IrS2 (Pnma): theory against experiment

### Volume
| source | value | notes |
|---|---|---|
| r²SCAN | 16.83 Å³/atom | calculated |
| rev-vdW-DF2 | 16.88 Å³/atom | calculated |
| LAK | 17.36 Å³/atom | calculated |
| HSE | 16.49 Å³/atom | calculated |
| optB88-vdW | 17.23 Å³/atom | calculated |
| PBE0 | 16.52 Å³/atom | calculated |
| revPBE | 17.37 Å³/atom | calculated |
| r2SCAN-L | 17.11 Å³/atom | calculated |
| B3LYP | 17.46 Å³/atom | calculated |
| GGA-PBE | 17.11 Å³/atom | calculated |
| rVV10 | 17.6 Å³/atom | calculated |
| optB86b-vdW | 16.86 Å³/atom | calculated |
| DFT-LDA | 16.17 Å³/atom | calculated |
| GGA-PBEsol | 16.46 Å³/atom | calculated |
| measured | 16.54 Å³/atom | diffraction |

### Band gap
| source | value | notes |
|---|---|---|
| r²SCAN | 0.62 eV | calculated |
| PBEsol+DMFT at 600 K with a fixed double counting, paramagnetic, on the r2SCAN structure | 0.90 eV | calculated |
| HSE | 1.13 eV | calculated |
| GGA-PBE | 0.48 eV | calculated |
| HSE06, on the r2SCAN structure | 1.13 eV | calculated |
| PBE0 | 2.09 eV | calculated |
| r2SCAN+D4 | 0.64 eV | calculated |
| mTASK, on the r2SCAN structure | 0.87 eV | calculated |
| GGA-PBEsol | 0.50 eV | calculated |
| B3LYP | 1.63 eV | calculated |
| DD-r2SCANH with spin-orbit coupling, on the r2SCAN structure | 0.94 eV | calculated |
| TASK, on the r2SCAN structure | 0.73 eV | calculated |
| CAM-B3LYP, on the r2SCAN structure | 3.72 eV | calculated |
| LAK, on the r2SCAN structure | 0.73 eV | calculated |
| measured | 0.9 eV | optical gap, orthorhombic, polycrystal, p-type |

### Density
| source | value | notes |
|---|---|---|
| r²SCAN | 8.43 g/cm³ | calculated |
| PBE+D3(BJ) | 8.573 g/cm³ | calculated |
| r2SCAN+rVV10 | 8.52 g/cm³ | calculated |
| measured | 8.43 g/cm³ | 300 K |